silica (space group Ima2), +2.25% biaxial strain in the (100) plane
functional: DFT (r2SCAN)
electron band mass: 0.62 m0
measured: SiO2 (amorphous): electron mass = 0.5 m_e (film, tunnelling effective mass, thermally grown thin oxide, Fowler-Nordheim tunnelling)

Pb4S2SeTe (space group Pm)
functional: optB88-vdW
formation energy: -0.63 eV per atom

SnSiO₄ (space group P-42₁m), +0.75% biaxial strain in the (001) plane
functional: DFT (PBE)
mean atomic volume: 10.3 A^3/atom

MoWS2Se2 (space group P3m1)
functional: DFT (LDA)
formation energy: -0.86 eV per atom

NaBaTiBiO6 (space group F-43m), on the lattice of NaBaZrBiO6
functional: DFT (PBE)
remark: doubtful: the gap is so narrow that the bands may be crossed or inverted
calculated bandgap: 0.04 eV

Sn₂AlTaO₆ (space group P4/mmm)
functional: DFT (PBE)
mean atomic volume: 12.3 A^3/atom

Li₂AuGe (space group F-43m)
functional: PET-MAD-S 1.6 (machine-learned potential)
remark: without LO-TO splitting
highest-frequency Γ mode without LO–TO splitting: 379 1/cm

GeSi₂O₆ (space group C2)
functional: DFT (r2SCAN)
mean atomic volume: 12.9 A^3/atom

VFe₂Rh (space group R-3m)
functional: DFT (PBE)
total magnetic moment per atom: 0.36 μB per atom

rock-salt TiN (space group Fm-3m), +1.5% biaxial strain in the (110) plane, other dimensions held
functional: GFN1-xTB (tight binding)
strain energy per atom: 8.171 meV atom⁻¹
average of the two in-plane principal stresses (tension taken as positive): 7.482 GPa

hexagonal Ni₂In, at 4 GPa
functional: DFT (PBE)
mean atomic volume: 13.8 A^3/atom
measured: Ni2In (P63/mmc) at ambient pressure: volume = 13.56 Å³/atom (diffraction)

W5Ir (space group Cmmm), at 7.5 GPa
functional: CHGNet 0.3.0 (machine-learned potential)
mean atomic volume: 15.6 A^3/atom

CaH₂O₂, two-dimensional structure, +0.75% biaxial strain in its plane
functional: DFT (LDA)
calculated bandgap: 4.42 eV

Si₇Ge (space group P-43m), -2.4% biaxial strain in the (001) plane
functional: DFT (r2SCAN)
mean atomic volume: 19.8 A^3/atom

body-centered cubic gold
functional: PET-OMat-S (machine-learned potential)
mean atomic volume: 18.0 A^3/atom
measured: Au (Fm-3m): volume = 16.88 Å³/atom (293 K, diffraction)

D022 titanium trialuminide (space group I4/mmm)
functional: DFT (PBEsol)
lowest zone-center optical phonon frequency (negative if imaginary): 202.9 1/cm

AlIn₂GaAs₄ (space group P-42m), +1.6% uniaxial strain along [001], other dimensions held
functional: rSCAN
calculated bandgap: 0.58 eV

GeCr₂SiSe₆ (space group R3)
functional: DFT (LDA)
total magnetic moment per atom: 0.60 μB per atom

Bi₃PO₇ (space group P-1)
functional: DFT (PBE)
crystallographic density D_x: 8.331 g/cc
mean distance to the closest neighbouring atom: 1.927 Å
a: 6.173 Å
b: 7.203 Å
length of lattice vector c: 7.445 Å
average nearest-neighbor distance at the 6-coordinate P site: 1.772 Å

ScInN₂ (space group P3m1)
functional: PET-OMat-S (machine-learned potential)
lowest zone-center optical phonon frequency (negative if imaginary): 121.7 1/cm

In₃GaSe₃S, two-dimensional structure, +1.5% biaxial strain in its plane
functional: hybrid DFT (HSE06)
EA: 4.37 eV

Cs₃Ag₂Cl₅ (space group P4/mmm)
functional: DFT (PBE)
formation energy: -1.20 eV per atom

Na₂TaNbO₆ (space group Pmm2)
functional: DFT (PBE)
remark: doubtful
electron band mass: 0.43 m0

Ti3Se5S, sheet, +0.5% biaxial strain in its plane
functional: DFT (PBE)
electron work function: 5.38 eV